Simulation summary

chalcopyrite cadmium germanium arsenide, under +1.2% shear between [001] and [110] | B1WC | theoretical smallest direct gap: 0.405 eV [lab value: unstrained CdGeAs2 (chalcopyrite, I-42d): band gap 0.55 eV]
monoclinic K2CaCl4 [C2/m], +2% (010) biaxial strain | EV93 | theoretical smallest direct gap: 5.730 eV
rhombohedral LiAlS2 (lithium aluminum disulfide) [R-3m] | vdW-DF2 | theoretical smallest direct gap: 2.413 eV
Ba3Sr3As4P2 [P-62m] | hybrid DFT (HSE06) | theoretical smallest direct gap: 1.336 eV
monoclinic Ca4TaNbN6 [C2] | optB88-vdW | theoretical smallest direct gap: 1.377 eV
rhombohedral ScInN2 [R-3m], pressure: 4 GPa | hybrid DFT (HSE06) | theoretical smallest direct gap: 4.009 eV
monoclinic AgHg2ScSe3S [Cm] | evGW@r2SCAN | theoretical smallest direct gap: 1.766 eV
monoclinic ScNbO4 (scandium niobate) [C2/m] | GW (G0W0 from PBEsol) | theoretical smallest direct gap: 5.578 eV [lab value: ScNbO4 (monoclinic wolframite-type, P2/c): band gap 4.8 eV (powder, UV-vis diffuse reflectance)]
α-selenium(IV) oxide, under +2.25% shear between [110] and [001] | GW (G0W0 from r2SCAN) | theoretical smallest direct gap: 5.822 eV
gamma-indium monoselenide, +2.4% equibiaxial strain in (0001), other strain components zero | HSE06+D3(BJ) | theoretical smallest direct gap: 0.776 eV [lab value: unstrained InSe (rhombohedral, R3m): smallest direct gap 1.35 eV]
cubic TiAuIn [F-43m], +3% (001) biaxial strain | DFT (PBEsol) | theoretical smallest direct gap: 0.497 eV
trigonal In3BN3P [P3m1] | r2SCANh | theoretical smallest direct gap: 0.194 eV